Computed values

Crystal & Symmetry & System & Method & Result & experiment \\
\hline
monoclinic bismuth scandium sulfide BiSc$_{3}$S$_{6}$ & P2$_{1}$/m, monoclinic & - & DFT-r2SCAN & ΔH$_{f}$ -1.71 eV per atom & - \\
tetragonal palladium mercury germanide Pd$_{5}$Hg$_{2}$Ge & P4/mmm, tetragonal & - & DFT-PBEsol & bulk elastic modulus 164 GPa & - \\
monoclinic strontium yttrium zirconium nitride SrY$_{2}$Zr$_{6}$N$_{9}$ & C2/m, monoclinic & compare: mixture & RPBE & V$_{0}$ (RPBE) 13.36 Å³ per atom; RPBE enthalpy of formation ΔH$_{f}$ at 0 K -1.446 eV per atom & - \\
LiBa4BiTe3 & Pnma & - & r²SCAN+rVV10 & average volume per atom 40.1 Å³ per atom & - \\
scheelite-type bismuth(III) arsenate & - & - & DFT-HSE06 & average volume per atom 12.6 Å³ per atom & volume = 12.58 Å³/atom (diffraction) \\
orthorhombic ytterbium aluminum selenide YbAl$_{2}$Se$_{4}$ & Cccm, orthorhombic & - & r²SCAN+rVV10 & theoretical band gap E$_{g}$ 0.88 eV & - \\
YBiAlRhO6 & P-1 & - & DFT-r2SCAN & bulk elastic modulus 205 GPa & - \\
CsGaSi3P4 & P21/m & - & G₀W₀@r²SCAN & bandgap calculated with G0W0 2.42 eV & - \\
trigonal lead tin oxide PbSn$_{3}$O$_{8}$ & P$\bar{3}$m1, trigonal & - & G₀W₀@r²SCAN & bandgap calculated with G0W0 3.15 eV & - \\
BeSnO3 & R-3c & (10-14) surface & DFT-r2SCAN & VBM depth below vacuum 7.61 eV & - \\
orthorhombic Si$_{5}$O$_{4}$N$_{4}$ & Pmc2$_{1}$, orthorhombic & - & DFT-r2SCAN & ΔH$_{f}$ -2.10 eV per atom & - \\
orthorhombic barium indium telluride BaIn$_{2}$Te$_{4}$ & Cccm, orthorhombic & - & DFT-HSE06 & theoretical band gap E$_{g}$ 1.83 eV & - \\
monoclinic samarium hafnium nitride Sm$_{2}$HfN$_{3}$ & C2/c, monoclinic & - & DFT-r2SCAN & G 131 GPa; Young's modulus 318 GPa & - \\
tetragonal GaTiO$_{3}$F & P4$_{2}$/m, tetragonal & - & DFT-r2SCAN & bulk elastic modulus 171 GPa & - \\
NaLi11CuAu5Sn6 & P3m1 & - & r²SCAN+rVV10 & theoretical band gap E$_{g}$ 0.00 eV & - \\
triclinic sodium orthoniobate & P1, triclinic & no spin & DFT-r2SCAN & average volume per atom 12.3 Å³ per atom & Na3NbO4 (C2/m): volume = 12.16 Å³/atom (20 K, diffraction) \\